Computed values

According to PBE, indium monosulfide (InS) (Fm-3m) (external pressure of 1 GPa) has a lattice constant a of 5.654 Å, a density of 5.398 g/cm³, a mean distance to the nearest neighbour of 2.827 Å and a mean distance from the S site to its 6 nearest neighbours of 2.827 Å. Experiment gives InS (orthorhombic, Pnnm) at ambient pressure a density of 5.2 g/cm³ (298 K).
According to vdW-DF2, Sr3Ni2O5 (Immm) ((100)-plane biaxial strain: +2.4%, cell clamped out of plane) has a density of states within about 0.2 eV of the Fermi level of 0.515 states/eV per atom, a spin polarisation near the Fermi level of -62.91 % and a largest spin moment on one atom of 0.680 μB.
According to rVV10, WMoS2Te2 (P-6m2) (-3% uniaxial strain along [1-100]) has a lowest optical phonon at the zone centre (negative if imaginary) of 22.92 cm⁻¹.
According to HSEsol, β-Sn3N4 (P63/m) (-2% biaxial strain in the (0001) plane) has a calculated band gap of 1.5 eV. When unstrained Sn3N4 (γ, spinel, Fd-3m) is measured, the band gap is 1.55 eV.
At the PBE level, Zn3SSe2 (Imm2) shows a lattice constant a of 3.988 Å, a lattice constant b of 11.97 Å, a lattice constant c of 5.634 Å, a density of 4.769 g/cm³ and a mean distance to the nearest neighbour of 2.402 Å.
At the PBE level, K6SbPTe8 (Amm2) shows a volume of 40 Å³/atom.
At the MACE-MPA-0+D3(BJ) (machine-learned potential) level, La5YO9 (P3m1) shows a lowest optical phonon at the zone centre (negative if imaginary) of 50.22 cm⁻¹.
According to MACE-MPA-0 (machine-learned potential), W3MoSi8 (C2/m) has an energy of formation of -0.4 eV/atom.
At the r2SCAN level, ScHf2TaO8 (I-4) shows a density of 9.027 g/cm³, a mean distance to the nearest neighbour of 1.997 Å, a lattice constant a of 5.027 Å, a lattice constant c of 10.35 Å and a mean distance from the Sc site to its 8 nearest neighbours of 2.246 Å.
At the r2SCAN level, PtAu4 (Im-3m) (remark: doubtful) shows a density of states within about 0.2 eV of the Fermi level of 0.422 states/eV per atom.
According to TPSS, NbRh (Pmma) has a density of states within about 0.2 eV of the Fermi level of 1.016 states/eV per atom and a mean Fermi velocity of 4.022 10⁵ m/s.
At the PBEsol level, P2TeSe (R-3m) shows a density of 5.500 g/cm³, a mean distance to the nearest neighbour of 2.703 Å, a lattice constant a of 3.875 Å, a lattice constant c of 18.70 Å and a mean distance from the P site to its 6 nearest neighbours of 2.727 Å.
At the LAK level, InGaAs2 (Pmc21) shows a calculated band gap of 0.5 eV. Experimentally, Ga0.5In0.5As (alloy) has a band gap of 0.8 eV (polycrystal, 100 K, direct, n = 5e16 to 2.5e18 cm-3, photoconductivity).
At the r2SCAN+D3(BJ) level, Hg3SO6 (P3121) shows a mean electron mass of 0.34 m_e.
According to PBEsol, InGaP2 (Pmmn) has a volume of 18 Å³/atom.
At the PBE level, a two-dimensional crystal of indium monoselenide (InSe) shows a lattice constant a of 4.091 Å, a mean distance to the nearest neighbour of 2.683 Å, a height between the outermost atoms of 5.375 Å, a shortest distance from Se to its first shell of neighbours of 2.683 Å and a longest distance from Se to its first shell of neighbours of 2.683 Å.
According to PET-OMat-S (machine-learned potential), Mn3Ge (P63/mmc) (+2.4% biaxial strain in the (10-10) plane) has a volume of 12 Å³/atom.
At the MACE-MPA-0+D3(BJ) (machine-learned potential) level, In2Ga2Se3Te (P3m1) shows a shear modulus (Hill average) of 15.95 GPa, a Young's modulus (Hill average) of 40.28 GPa, an elastic constant C11 of 63.01 GPa, an elastic constant C12 of 24.33 GPa, an elastic constant C13 of 11.92 GPa and an elastic constant C33 of 41.54 GPa.
According to r2SCAN, MoWO6 (P4/mmm) has a lowest optical phonon at the zone centre (negative if imaginary) of -425.5 cm⁻¹.
At the r2SCAN level, HZO (HfZrO4) (Pc) ((001) biaxial strain, ε = -0.5%) shows a calculated band gap of 4.5 eV.
At the LDA level, a two-dimensional crystal of ScSbSe2Te (+2% equibiaxial in-plane strain) shows a lowest optical phonon at the zone centre (negative if imaginary) of 51.40 cm⁻¹.
At the PBEsol level, Ba4Hf3ZrS12 (P-1) shows a mean electron mass of 0.27 m_e.
At the PBEsol level, lutetium borate (LuBO3) (Pnma) (external pressure of 3 GPa) shows a density of 7.993 g/cm³ and a mean distance to the nearest neighbour of 1.524 Å. In experiments on LuBO3 (phase not stated) at ambient pressure, the density is 6.9 g/cm³.
At the r2SCAN level, FeCoNi (I4mm) ((100)-plane biaxial strain: +2%, cell clamped out of plane) shows a net moment of 1.8 μB/atom. Experimentally, unstrained Fe0.333Co0.333Ni0.333 (alloy, Fm-3m) has a saturation moment per atom of 1.702 μB (5 K, SQUID magnetometry).